Simulation summary

At the BEEF-vdW level, Zn2STe (P3m1, trigonal) (+1.2% equibiaxial strain in (11-20)) shows a theoretical lowest direct bandgap of 0.160 eV. According to HSE06, Be2BaAs2 (I4/mmm, tetragonal) (in the unit cell of BaBe2P2) has a theoretical lowest direct bandgap of 0.586 eV. According to HSE06, Sn3Pb3S2Se4 (P-3m1, trigonal) has a theoretical lowest direct bandgap of 0.177 eV. According to HSE06+D3, ScSeF (C2/m, monoclinic) (+1.5% equibiaxial strain in (001)) has a theoretical lowest direct bandgap of 2.767 eV, a strain energy Es of 2.801 meV/atom and a ⟨σ∥⟩ (tension positive) of 1.816 GPa. According to GW (G0W0@r2SCAN), Ga2Ag2SeSTe2 (C2, monoclinic) (+1% equibiaxial strain in (001)) has a theoretical lowest direct bandgap of 1.400 eV. According to HSE06, Fr2AsCl5 (I4mm, tetragonal) ((001)-plane biaxial strain: +1.5%, cell clamped out of plane) has a theoretical lowest direct bandgap of 4.382 eV. According to SG4, Ba3SnS4 (Pmm2) has a theoretical lowest direct bandgap of 0.985 eV. At the BLYP level, W2SrO6 (C2/m, monoclinic) (-1.5% equibiaxial strain in (001)) shows a theoretical lowest direct bandgap of 1.385 eV. According to HSE06, disilicon dinitride oxide (Si2N2O) (Cmc2_1, orthorhombic) ((001)-plane biaxial strain: +4.5%, cell clamped out of plane) has a theoretical lowest direct bandgap of 5.810 eV. Measurements on unstrained BaTa2O6 (tetragonal, P4/mbm) find a band gap of 3.8 eV. According to PBEsol, BaTa2O6 (P-31m) (-1.5% biaxial strain in the (11-20) plane) has a theoretical lowest direct bandgap of 4.487 eV. At the HSE06 level, PbGaIO6 (P312, trigonal) (-0.5% equibiaxial strain in (0001)) shows a theoretical lowest direct bandgap of 3.501 eV. According to HSE06, CsRb2InI6 (R3) has a theoretical lowest direct bandgap of 2.937 eV. According to HSE06, ZnMg3Se2Te2 (R3m, rhombohedral) has a theoretical lowest direct bandgap of 2.230 eV and a mh* (harmonic average over directions) of 0.395 m_0. According to B1WC, Cs3SbS3 (R3m, rhombohedral) has a theoretical lowest direct bandgap of 3.574 eV. At the HSE06 level, LiRbGeF6 (P312, trigonal) shows a theoretical lowest direct bandgap of 8.706 eV. According to PBEsol, KCd2InSe4 (I-42m) (+3% biaxial strain in the (001) plane, other dimensions held) (remark: doubtful: it relaxed to a cell whose proportions differ from the given one's by over 8%) has a theoretical lowest direct bandgap of 0.538 eV. In the lab, KSbS2 (C2/c) shows a band gap of 1.67 eV (polycrystal, 300 K, database entry flagged as not calculated). At the PBEsol level, KSbS2 (C2/c, monoclinic) shows a theoretical lowest direct bandgap of 1.466 eV. According to AK13, strontium thioaluminate (SrAl2S4) (I422, tetragonal) (+1.6% equibiaxial strain in (110)) has a theoretical lowest direct bandgap of 5.298 eV. At the DD-r2SCANH+SOC level, ZnSbO2F (P2_1/m, monoclinic) shows a theoretical lowest direct bandgap of 5.042 eV. At the r2SCAN level, Cd2Zn4SOTe4 (C2) shows a theoretical lowest direct bandgap of 0.543 eV. According to HSE06, ScIn2AlN4 (R3m) (+2% biaxial strain in the (0001) plane) has a theoretical lowest direct bandgap of 2.731 eV. At the HISS+SOC level, Al2IBr (C2/m, monoclinic) shows a theoretical lowest direct bandgap of 1.608 eV. According to HSE06, RbBrF (I4/mmm, tetragonal) has a theoretical lowest direct bandgap of 3.768 eV. According to HSE06, Cd3PI3 (Pm, monoclinic) has a theoretical lowest direct bandgap of 2.283 eV. According to DD-RSH-CAM, Ga7AlS8 (P3m1) (+0.5% uniaxial strain along [11-20]) has a theoretical lowest direct bandgap of 3.217 eV. At the HSE06 level, Al2GaYN4 (Pmm2, orthorhombic) (+3.6% uniaxial strain parallel to [010]) shows a theoretical lowest direct bandgap of 3.536 eV, a strain energy Es of 5.855 meV/atom and a σ_uniaxial (tensile > 0) of 3.974 GPa. At the evGW0@r2SCAN level, barium zinc oxysulfide (BaZnOS) (P6_3mc, hexagonal) shows a theoretical lowest direct bandgap of 4.102 eV. According to GW (G0W0@r2SCAN), orthorhombic perovskite potassium metaniobate has a theoretical lowest direct bandgap of 4.428 eV. At the DD-r2SCANH level, CuBaBSe3 (C2/m, monoclinic) shows a theoretical lowest direct bandgap of 2.201 eV. According to LDA, In2HgZnF10 (P-1, triclinic) has a theoretical lowest direct bandgap of 2.048 eV. According to LDA, ZrTi2Sr3O9 (P-3m1, trigonal) (+2.4% equibiaxial strain in (0001)) has a theoretical lowest direct bandgap of 2.133 eV. According to PBEsol, InAgSiS4 (I-4, tetragonal) has a theoretical lowest direct bandgap of 1.812 eV.